{"compound": "monoclinic Sr2MgN2", "space_group": "P21/m", "method": "r2SCAN+rVV10", "net magnetic moment [μB/atom]": 0.00}
{"compound": "rhombohedral Cd7Zn24GaPTe31", "space_group": "R3m", "method": "HSEsol", "net magnetic moment [μB/atom]": 0.00}
{"compound": "orthorhombic Mg2ZnTe3", "space_group": "Imm2", "method": "r2SCAN+rVV10", "net magnetic moment [μB/atom]": 0.00}
{"compound": "tetragonal Pd2ZnAl", "space_group": "I4/mmm", "method": "DFT (r2SCAN)", "net magnetic moment [μB/atom]": 0.00}
{"compound": "Hf4GaBi2N2", "space_group": "P63/mmc", "method": "DFT (r2SCAN)", "net magnetic moment [μB/atom]": 0.00}
{"compound": "tetragonal Zr4NbGe3", "space_group": "I4/mcm", "method": "DFT (r2SCAN)", "net magnetic moment [μB/atom]": 0.00}
{"compound": "tetragonal AgAlSi2As4", "space_group": "I-4", "method": "DFT (r2SCAN)", "net magnetic moment [μB/atom]": 0.00}
{"compound": "trigonal Y4HfN5", "space_group": "P-3m1", "method": "DFT (r2SCAN)", "net magnetic moment [μB/atom]": 0.00}
{"compound": "spinel tricobalt tetrasulfide", "method": "DFT (r2SCAN)", "net magnetic moment [μB/atom]": 0.00}
{"compound": "triclinic AgVP2Se6", "space_group": "P1", "method": "r2SCAN+rVV10", "net magnetic moment [μB/atom]": 0.20, "observed": "AgVP2Se6 (C2): saturation moment per atom = 0.15 μB (isothermal magnetization)"}
{"compound": "hexagonal Ca4Fe5Ni6", "space_group": "P-62m", "method": "DFT (r2SCAN)", "net magnetic moment [μB/atom]": 1.12}
{"compound": "Bi3O2S2I", "space_group": "P4nc", "method": "r2SCAN+D4", "net magnetic moment [μB/atom]": 0.00}
{"compound": "GeS2", "space_group": "I-42d", "method": "hybrid DFT (HSE06)", "net magnetic moment [μB/atom]": 0.00}
{"compound": "orthorhombic manganese uranate", "space_group": "Cmmm", "method": "r2SCAN+U", "net magnetic moment [μB/atom]": 0.83}
{"compound": "tetragonal PdAu3", "space_group": "I4/mmm", "method": "DFT (r2SCAN)", "net magnetic moment [μB/atom]": 0.00}
{"compound": "tetragonal KLiAgSbS4", "space_group": "I-4", "method": "r2SCAN+rVV10", "net magnetic moment [μB/atom]": 0.00}
{"compound": "BaPd2Zn9", "space_group": "I41/amd", "method": "DFT (r2SCAN)", "net magnetic moment [μB/atom]": 0.00}
{"compound": "tetragonal MgAlIO6", "space_group": "P42nm", "method": "DFT (r2SCAN)", "net magnetic moment [μB/atom]": 0.00}
{"compound": "KBaBiSnO6", "space_group": "F-43m", "method": "DFT (r2SCAN)", "net magnetic moment [μB/atom]": 0.00}
{"compound": "YThSi2", "space_group": "C2/c", "method": "DFT (r2SCAN)", "net magnetic moment [μB/atom]": 0.00}
{"compound": "hexagonal TiRe3N2", "space_group": "P63/mmc", "method": "DFT (r2SCAN)", "net magnetic moment [μB/atom]": 0.00}
{"compound": "monoclinic RbCa8Ga9Ta2WSi6O42", "space_group": "C2", "method": "r2SCANh", "net magnetic moment [μB/atom]": 0.00}
{"compound": "GdNiSn2", "space_group": "Pnma", "method": "DFT (r2SCAN)", "remark": "the magnetic order is undecided", "net magnetic moment [μB/atom]": 0.60}
{"compound": "Bi6MoO9Cl6", "space_group": "P21/m", "method": "r2SCAN+D4", "net magnetic moment [μB/atom]": 0.00}
{"compound": "tetragonal ordered HfGe0.5Si0.5O4", "space_group": "I-4", "method": "DFT (r2SCAN)", "net magnetic moment [μB/atom]": 0.00}
{"compound": "Mn3AlC", "space_group": "Pnma", "method": "DFT (r2SCAN)", "net magnetic moment [μB/atom]": 1.62, "observed": "Mn3AlC (Pm-3m): net moment = 0.72 μB/atom (extrapolated to 0 K, from the saturation magnetisation, on an induction-melted alloy)"}
{"compound": "Y2CrO6", "space_group": "P42/nnm", "method": "DFT (r2SCAN)", "net magnetic moment [μB/atom]": 0.00}
{"compound": "Zn4PS2Cl", "space_group": "I-4", "method": "hybrid DFT (HSE06)", "net magnetic moment [μB/atom]": 0.00}
{"compound": "orthorhombic RbNb2O4", "space_group": "Amm2", "method": "DFT (r2SCAN)", "net magnetic moment [μB/atom]": 0.00}
{"compound": "orthorhombic La2ThSiTe3", "space_group": "P212121", "method": "r2SCAN+rVV10", "net magnetic moment [μB/atom]": 0.00}
{"compound": "hexagonal RbHfZr4O2N4", "space_group": "P-6m2", "method": "DFT (r2SCAN)", "net magnetic moment [μB/atom]": 0.00}
{"compound": "monoclinic Pd7Al13", "space_group": "Pm", "method": "DFT (r2SCAN)", "net magnetic moment [μB/atom]": 0.00}